HgSnBi₂ in I4̄2d / DFT-HSE06 / electronic DOS in a window of about ±0.2 eV centered on the Fermi energy: 0.079 states/eV per atom
Na₂UO₄ in Cmmm / DFT-r2SCAN / atomic volume: 16.2 A^3/atom [observed: Na2UO4 (Pccn): volume = 14.49 Å³/atom (diffraction)]
Nb₂GeO₆ in C2/c, lattice parameters set to Nb₂SnO₆ values / evGW0@r2SCAN / theoretical Eg^dir: 3.466 eV
TiSiC₂ in P6₃mc / DFT-HSE06 / theoretical energy band gap: 1.87 eV
AgAuS₂ in C2/m, ε_biax = +2.25% in the (010) plane / r2SCAN+D3(BJ) / electronic DOS in a window of about ±0.2 eV centered on the Fermi energy: 0.078 states/eV per atom / E_strained − E_unstrained: 4.094 meV per atom / average in-plane stress (tensile positive): 1.460 GPa
Ta₂FeZn in P4/mmm / DFT-r2SCAN / C13: 146.4 GPa / C33: 248.4 GPa / C44: 103.5 GPa / Voigt-Reuss-Hill Poisson ratio ν_VRH: 0.315 / polycrystalline P-wave velocity: 4.761 km s⁻¹ / speed of sound (shear waves, polycrystal): 2.474 km s⁻¹
GeS₂ in I4̄2d, +3% [001] uniaxial strain, lateral dimensions fixed / DFT-r2SCAN / E_strained − E_unstrained: 2.986 meV per atom / longitudinal stress in uniaxial tension (+) or compression (−): 1.308 GPa
NaInAs in C2/m / DFT-r2SCAN / atomic volume: 25.1 A^3/atom
CmO2 in Fm-3m, -1% biaxial strain in the (111) plane / DFT-HSE06 / highest spin magnetic moment among all atomic sites: 6.046 μ_B
GeTe₃ in P4/mmm / DFT-PBEsol (remark: without LO-TO splitting) / highest phonon wavenumber at q = 0 (without LO–TO splitting): 163 1/cm
Ta₃Ir₃Ge₂Si in P6̄2m / optB88-vdW (remark: doubtful: the average over energy may be far from the value at the Fermi level itself, and can even change the other way) / electronic DOS in a window of about ±0.2 eV centered on the Fermi energy: 0.857 states/eV per atom
Nb₅W₄Ta in P4/mmm / DFT-r2SCAN (remark: doubtful) / θD^el: 276.9 K
Sc₂NiIn₈ in P4/mmm / r2SCAN+rVV10 / electronic DOS in a window of about ±0.4 eV centered on the Fermi energy: 0.387 states/eV per atom
Ru2Pt2PdMn2Ni in C2/m / DFT-PBEsol / electronic DOS in a window of about ±0.2 eV centered on the Fermi energy: 1.128 states/eV per atom / degree of spin polarisation around EF: 34.80 % / G_Hill: 132.0 GPa / modulus of elasticity (Hill average): 335.3 GPa / highest spin magnetic moment among all atomic sites: 3.033 μ_B / Voigt-Reuss-Hill Poisson ratio ν_VRH: 0.270
C₁₃H₁₀N₄O₅ in C2, (010) biaxial strain, ε∥ = +3%, ε⊥ = 0 / rVV10 / E_strained − E_unstrained: 2.007 meV per atom / average in-plane stress (tensile positive): 0.963 GPa
Sn₄Si₃ in R3m / rev-vdW-DF2 / theoretical energy band gap: 0.00 eV
AgCN in R3m, ε_biax = -0.5% in the (112̄0) plane / G0W0+BSE / binding energy Eb of the lowest-energy direct exciton: 0.985 eV / energy of the first bright exciton: 4.993 eV / n_BSE(589 nm): 1.888 [observed: unstrained AgCN (R3m): refractive index = 1.685 (at 589 nm, in the basal plane, 298 K)]
In₇GaSb₅As₃ in P3m1, at a pressure of 4 GPa / GAM / atomic volume: 31.8 A^3/atom
Ba₃SSe₂ in Immm, +3% shear, axes [001] and [100] / PET-OMAD-S (machine-learned potential) / E_strained − E_unstrained: 3.706 meV per atom / shear component of the stress tensor: 1.170 GPa
In₃Sc₂N₅ in C2/m / DFT-r2SCAN / shortest center-to-vertex distance in the Sc coordination polyhedron: 2.255 Å / maximum distance from Sc to its first-shell neighbors: 2.313 Å
Au₄CuGa in Cmmm / DFT-r2SCAN / electronic DOS in a window of about ±0.2 eV centered on the Fermi energy: 0.306 states/eV per atom / G_Hill: 20.98 GPa / modulus of elasticity (Hill average): 60.01 GPa / Voigt-Reuss-Hill Poisson ratio ν_VRH: 0.430 / polycrystalline P-wave velocity: 3.297 km s⁻¹ / speed of sound (shear waves, polycrystal): 1.152 km s⁻¹
Sc₆As₄TeS in C2/m, uniaxially strained by +1% along [001] / HSEsol / theoretical energy band gap: 0.00 eV
Hf3Pd5 in P4/mmm / PET-OMAD-S (machine-learned potential) / frequency of the lowest Γ-point optical mode (negative values denote imaginary frequencies): 53.88 1/cm
Cu3AsS4 in P-43m, -1% biaxial strain in the (111) plane / BEEF-vdW / electronic DOS in a window of about ±0.2 eV centered on the Fermi energy: 0.396 states/eV per atom / E_strained − E_unstrained: 1.527 meV per atom / average in-plane stress (tensile positive): -1.236 GPa
Sr4MgS5 in I4/mmm / DFT-r2SCAN / atomic volume: 25.9 A^3/atom
WC-type TaN, +6.75% shear, axes [11̄00] and [112̄0] / rev-vdW-DF2 / theoretical energy band gap: 0.00 eV [observed: unstrained TaN (ε, hexagonal B35): band gap = 0 eV (a metal, no gap)]
Ir₅CoAl₄ in P4/mmm, ε_biax = +1% in the (001) plane / DFT (LDA) / atomic volume: 13.1 A^3/atom
Zr₈Cu₂AsP in P4/m, at a pressure of 20 GPa / DFT-r2SCAN / a-axis length: 6.258 Å / c: 10.37 Å / density ρ: 7.874 g/cm3 / average nearest-neighbour interatomic distance: 2.648 Å / shortest center-to-vertex distance in the Zr coordination polyhedron: 2.663 Å / maximum distance from Zr to its first-shell neighbors: 3.385 Å
CuGaSi₂O₆ in R3, at a pressure of 5 GPa / DFT-HSE06 / a-axis length: 4.718 Å / c: 13.52 Å / density ρ: 5.458 g/cm3 / average nearest-neighbour interatomic distance: 1.795 Å / shortest center-to-vertex distance in the Ga coordination polyhedron: 1.926 Å / maximum distance from Ga to its first-shell neighbors: 2.110 Å
RbZnInCl₆ in P312, lattice parameters set to CsZnInCl₆ values / optPBE-vdW / C33: 14.26 GPa / C44: 4.89 GPa / Voigt-Reuss-Hill Poisson ratio ν_VRH: 0.305 / polycrystalline P-wave velocity: 2.831 km s⁻¹ / speed of sound (shear waves, polycrystal): 1.500 km s⁻¹ / θD^el: 157.0 K
ScPS₂Se₂ in P1 / DFT-r2SCAN / hole effective mass (harmonic mean over directions): 1.217 m_e / G_Hill: 15.75 GPa / modulus of elasticity (Hill average): 39.78 GPa / Voigt-Reuss-Hill Poisson ratio ν_VRH: 0.263 / polycrystalline P-wave velocity: 3.869 km s⁻¹
In₂Pd₆B in Fm3̄m / DFT-PBEsol / electronic DOS in a window of about ±0.2 eV centered on the Fermi energy: 0.387 states/eV per atom / G_Hill: 38.86 GPa / modulus of elasticity (Hill average): 108.5 GPa / C11: 222.3 GPa / C12: 151.2 GPa / C44: 41.22 GPa